Simulation summary

Calculations on La₃PbC [Pm3̄m] with LDA yield a volume of 26.9 Å³/atom.

Calculations on Ba2ZrTiO6 [Fm-3m] (+1.5% biaxial strain in the (001) plane) with PET-OMat-S (machine-learned potential) yield a volume of 14.4 Å³/atom.

With PBE, we obtain for TaNbTe5 [Pm] a volume of 36.2 Å³/atom.

Calculations on KCdI₃ [Pm3̄m] (at 6 GPa) with PBEsol yield a volume of 34.0 Å³/atom.

Calculations on In₄AlGaSb₆ [P3m1] (-1.6% biaxial strain in the (0001) plane) with PBE yield a volume of 33.6 Å³/atom.

With PBEsol, we obtain for ordered Hg₀.₅Zn₀.₅S₀.₅Se₀.₅ [P4/mmm] a volume of 19.6 Å³/atom.

With PBE, we obtain for La₂HfN₂S₂ [P6̄m2] a volume of 20.4 Å³/atom.

With PBE, we obtain for ordered Ta₀.₄Nb₀.₆N [R3̄m] a volume of 10.8 Å³/atom.

Calculations on CoPbH3 [Cmcm] with rVV10 yield a volume of 11.7 Å³/atom.

Calculations on Fe₂Pt₃Ni₃ [C2/m] (-1% biaxial strain in the (001) plane) with MACE-MPA-0 (machine-learned potential) yield a volume of 13.1 Å³/atom.

Calculations on PtPdCo₂ [C2/m] with SevenNet-0 (machine-learned potential) yield a volume of 13.5 Å³/atom.

With LDA, we obtain for ordered Hf₀.₅Ti₀.₅Ge [Cmmm] a volume of 16.4 Å³/atom.

Calculations on HfPt₃Si₄ [Pm] (+0.8% uniaxial strain along [100]) with PET-MAD-S 1.6 (machine-learned potential) yield a volume of 16.0 Å³/atom.

With PBE, we obtain for LaAl₂B [P6₂22] (+1% uniaxial strain along [11-20]) a volume of 18.8 Å³/atom.

Calculations on Hg₆SeSTe₄ [C222] with PBE+D3(BJ) yield a volume of 32.6 Å³/atom.

With MACE-MPA-0+D3(BJ) (machine-learned potential), we obtain for HfNiGe [F-43m] (-1% biaxial strain in the (001) plane) a volume of 16.1 Å³/atom.

Calculations on NaMgNdHg [F-43m] with PBEsol (remark: not the ground state) yield a volume of 26.1 Å³/atom.

Calculations on Fe₇Co [Immm] with MEAM (force field) yield a volume of 11.7 Å³/atom.

With PBE, we obtain for ordered InSb₀.₅As₀.₅ [P4̄m2] a volume of 32.9 Å³/atom.

Calculations on Si3C [R3m] (at 5 GPa) with PBE yield a volume of 13.9 Å³/atom.

With MACE-MPA-0 (machine-learned potential), we obtain for FeNiB2 [Amm2] a volume of 7.8 Å³/atom.

With PBEsol, we obtain for Ca₆BiSiN₂ [Fm3̄m] a volume of 22.0 Å³/atom.

Calculations on ordered CdSe₀.₇₅Te₀.₂₅ [P3m1] (+2.4% biaxial strain in the (0001) plane) with PBE yield a volume of 32.3 Å³/atom.

Calculations on ordered Ba₀.₅Ca₀.₅Hf₀.₅Ti₀.₅O₃ [I4̄] (at 7.5 GPa) with LDA yield a volume of 11.9 Å³/atom.

Calculations on ordered Na₀.₅Li₀.₅BiO₃ [Cmmm] with MACE-MPA-0 (machine-learned potential) yield a volume of 13.7 Å³/atom.

With PBE+U, we obtain for YW2CoO8 [P2] a volume of 12.5 Å³/atom.

With PBEsol, we obtain for ordered Ga₀.₅In₀.₅As₀.₅Sb₀.₅ [R3m] a volume of 28.4 Å³/atom.

With PBEsol, we obtain for ordered W₀.₇₅Mo₀.₂₅Ge₀.₂₅Si₁.₇₅ [I4mm] a volume of 13.5 Å³/atom.

Calculations on AgAl [P6̄m2] (+2.4% uniaxial strain along [0001]) with PBEsol yield a volume of 16.4 Å³/atom. Experimentally, unstrained AgAl (R-3m) has a volume of 17.18 Å³/atom (diffraction).

With PBE, we obtain for Li2TaNbO6 [C2] (+0.75% biaxial strain in the (001) plane) a volume of 12.8 Å³/atom.

With PBE+U, we obtain for GeZrO₄ [Cmmm] a volume of 11.7 Å³/atom. Measurements on GeZrO4 (I41/a) find a volume of 10.41 Å³/atom (diffraction).

Calculations on LaY [R3m] (at 4 GPa) with PBEsol yield a volume of 29.7 Å³/atom.